Simulation summary

PBEsol+SOC gives CsAcSeTe (No. 160) (uniaxial [0001] strain of -0.8%) a calculated electronic band gap of 1.64 eV. rev-vdW-DF2 gives hexagonal hafnium diboride (remark: without LO-TO splitting) a highest Γ-point phonon frequency of 806 cm^-1. In the lab, unstrained Li2Te (Fm-3m) shows a volume of 22.93 Å³/atom (diffraction). PBEsol gives antifluorite Li2Te (Fm-3m) (-1% biaxial strain in the (001) plane) a volume of 22.0 Å³/atom. LDA+SOC gives LaCr2Ge2C (No. 123) a DOS within ~0.4 eV of EF of 0.818 states/eV per atom, a largest single-site spin moment (m_max) of 0.997 Bohr magnetons and a maximum absolute local orbital moment of 0.001 Bohr magnetons. PBEsol+DMFT predicts that Cu2NiSiS4 (No. 121) (remark: not the ground state) has a calculated electronic band gap of 0.00 eV. SCAN gives ordered Sc3Bi2Se0.5S0.5 (No. 12) (remark: doubtful: it includes the strain energy of another functional's geometry) a formation energy per atom of -1.14 eV atom⁻¹. PBEsol predicts that BeCu2SnTe4 (No. 82) has a K0 of 56 GPa. r²SCAN+D3(BJ) gives ordered Sb2Te0.75S2.25 (No. 6) a me* of 0.43 m₀. r²SCAN gives MoMn2Al (No. 225) (-1.5% equibiaxial strain in (001)) (remark: doubtful; without LO-TO splitting) a highest Γ-point phonon frequency of 323 cm^-1. PBEsol gives Ga2GeTe (No. 122) a formation energy per atom of -0.16 eV atom⁻¹. r²SCAN+D3(BJ) predicts that ordered Mg0.75Zn0.25O (No. 215) has a calculated Eg^dir of 3.397 eV. PBE0 predicts that Cu2ZnSiSSe3 (No. 8) (-0.8% equibiaxial strain in (001)) has a calculated Eg^dir of 2.513 eV, a strain energy of 0.760 meV atom⁻¹ and an average in-plane stress (tensile positive) of -0.744 GPa.